First-principles data

HSE06@PBE gives a nanosheet of Janus SnSSe (2 layers) (remark: doubtful) a CBM depth below vacuum of 5.37 eV.

Measurements on SiO2 (phase not stated) find an electron affinity of 0.9 eV. DFT (r2SCAN) gives the (0001) α-quartz SiO₂ surface [#154] (7.3 Å film) a CBM depth below vacuum of 4.45 eV.

PBE+D3(BJ) predicts that the (112̄0) MgGeN₂ surface [#156] (8.1 Å film) has a CBM depth below vacuum of 3.98 eV.

HSE06@PBE gives the (010) CSi₂N₄ surface [#11] (5.5 Å film) a CBM depth below vacuum of 3.11 eV.

DFT (r2SCAN) predicts that the (110) zinc-blende HfC surface (7.1 Å film) has a CBM depth below vacuum of 2.88 eV.

Measurements on WS2 (R3m) find an electron affinity of 3.62 eV (film, 1 layer, inverse photoemission with UPS). DFT (LDA) gives a nanosheet of 2H-WS₂ [#194] (5 layers) a CBM depth below vacuum of 4.31 eV.

PBE+D3(BJ) predicts that a nanosheet of InGaSSe [#156] (3 layers) (remark: doubtful) has a CBM depth below vacuum of 4.52 eV.

DFT (PBEsol) gives the (112̄0) InScSe₃ surface [#194] (4.3 Å film) a CBM depth below vacuum of 4.17 eV.

DFT (PBEsol) predicts that the (110) InAlN₂ surface [#122] (5.0 Å film) has a CBM depth below vacuum of 4.45 eV.

HSE06@PBE predicts that the (111) surface of Cs2SnI6 [Fm-3m] (7.0 Å film) has a CBM depth below vacuum of 4.96 eV.

DFT (PBE) predicts that the (110) chalcopyrite CuAlSe₂ surface [#122] (4.0 Å film) has a CBM depth below vacuum of 3.33 eV.

DFT (PBEsol) predicts that the (110) Hg₂SeTe surface [#26] (7.8 Å film) has a CBM depth below vacuum of 4.46 eV.

LAK predicts that a nanosheet of In₄TeSe₂S [#6] (1 layer) (remark: doubtful) has a CBM depth below vacuum of 4.07 eV.

DFT (r2SCAN) gives a nanosheet of Ga₆Te₃SeS₂ (remark: doubtful) a CBM depth below vacuum of 3.70 eV.

DFT (LDA) predicts that the (010) Ca₄PAsI₂ surface [#12] (8.7 Å film) has a CBM depth below vacuum of 2.23 eV.

HSE06@PBE gives a nanosheet of BiSbS₃ [#8] (1 layer) (remark: doubtful) a CBM depth below vacuum of 4.77 eV.

Experiment gives AlAs (zincblende, F-43m) an electron affinity of 3.5 eV (298 K). HSE06@PBE predicts that the (110) zinc-blende AlAs surface (16.2 Å film) has a CBM depth below vacuum of 4.05 eV.

DFT (PBE) predicts that the (110) surface of ZrSnS4 [Imma] (10.2 Å film) has a CBM depth below vacuum of 4.94 eV.

DFT (LDA) predicts that a nanosheet of AuAlSe₂ [#31] (2 layers) has a CBM depth below vacuum of 4.48 eV.

DFT (r2SCAN) gives the (010) surface of monoclinic Cu2GeS3 [Cc] (16.7 Å film) a CBM depth below vacuum of 4.60 eV.

r²SCAN+D3(BJ) predicts that the (112̄0) AlB₂P₂As surface [#156] (3.5 Å film) has a CBM depth below vacuum of 4.06 eV.

rev-vdW-DF2 gives a nanosheet of Sb₄S₃Te₃ [#8] (1 layer) (remark: doubtful) a CBM depth below vacuum of 5.10 eV.

DFT (PBE) gives the (100) surface of BiSbSe3 [Pnma] (17.4 Å film) a CBM depth below vacuum of 4.38 eV.

DFT (PBE) predicts that a nanosheet of 2H-WSSe (1 layer) (remark: doubtful) has a CBM depth below vacuum of 4.08 eV.

Experimentally, AlSb (zincblende, F-43m) has an electron affinity of 3.64 eV (300 K). SCAN predicts that the (101̄0) wurtzite AlSb surface (15.1 Å film) has a CBM depth below vacuum of 3.85 eV.

DFT (LDA) gives the (112̄0) GaAlAsBi surface [#160] (8.4 Å film) a CBM depth below vacuum of 4.11 eV.

DFT (PBEsol) gives a (101̄0) slab of GaAl₅N₆ (about 9 Å thick ({11-20} on the underlying hexagonal axes)) a CBM depth below vacuum of 3.08 eV.

PBE+D3(BJ) predicts that the (110) NaAgO surface [#216] (8.1 Å film) has a CBM depth below vacuum of 3.39 eV.

r²SCAN+D3(BJ) gives a nanosheet of HfZrS₄ [#12] (2 layers) a CBM depth below vacuum of 5.24 eV.

In the lab, Sb2Se3 (Pnma) shows an electron affinity of 4.15 eV. r²SCAN+D3(BJ) gives a sheet of Sb2Se3 [Pnma] (2 layers) a CBM depth below vacuum of 4.19 eV.

DFT (PBEsol) gives the (112̄0) LiBiO₃ surface [#167] (5.4 Å film) a CBM depth below vacuum of 6.51 eV.

DFT (LDA) gives a nanosheet of PbF₄ [#139] (3 layers) a CBM depth below vacuum of 8.62 eV.